Na2Mg(CO3)2 in R-3 | PBE0, Reuss's bound, as under hydrostatic pressure | B_0: 66 GPa; vs experimental value: bulk modulus 68.6 GPa (single crystal, synchrotron single-crystal XRD in a diamond-anvil cell)
ZnSO4·7H2O in P212121 | RPBE | B_0: 15 GPa
rock-salt VN | PBE | B_0: 317 GPa; vs experimental value: VN (Fm-3m): bulk modulus 268 GPa (single crystal, film, Voigt-Reuss-Hill average of measured single-crystal elastic constants)
GdVO4 in I41/amd | PBE+D3 | B_0: 128 GPa; vs experimental value: bulk modulus 114.6 GPa (powder, ultrasonic measurements)
α-quartz-type GaAsO4 in P3121 | HSE06+D3, Reuss's bound, as under hydrostatic pressure | B_0: 37 GPa
GaSb | revPBE | B_0: 41 GPa; vs experimental value: bulk modulus 56.14 GPa (298 K, isothermal)
Al2W3O12 in Pbcn | HSE06 | B_0: 68 GPa
GaN | BLYP | B_0: 156 GPa; vs experimental value: bulk modulus 187 GPa (wurtzite, bulk material, high-pressure X-ray diffraction)
CsCl-type TlBr | r²SCAN | B_0: 25 GPa; vs experimental value: bulk modulus 22.4 GPa (adiabatic)
GdFeO3 in Pnma | RPBE, under hydrostatic pressure | B_0: 151 GPa; vs experimental value: bulk modulus 182 GPa (GdFeO3-type perovskite, isothermal, from high-pressure compression)
rock-salt YbSe in Fm-3m | vdW-DF3-opt2 | B_0: 57 GPa; vs experimental value: bulk modulus 61 GPa (298 K)
Co3Al2Si3O12 in Ia-3d | r2SCAN0 | B_0: 198 GPa
sinoite (Si2ON2) | r2SCAN+D3 | B_0: 127 GPa
pyrochlore La2Zr2O7 | optB88-vdW | B_0: 163 GPa; vs experimental value: bulk modulus 168 GPa (powder, synchrotron XRD in a diamond anvil cell)
CrOCl in Pmmn | r2SCAN, Reuss's bound, as under hydrostatic pressure | B_0: 15 GPa; vs experimental value: bulk modulus 29 GPa (orthorhombic FeOCl-type layered ambient phase, single crystal, single-crystal x-ray diffraction in diamond anvil cell)
Ca2MgSi2O7 in P-421m, on the r2SCAN structure | RPA | B_0: 96 GPa; vs experimental value: bulk modulus 93.5 GPa (powder, synchrotron X-ray diffraction)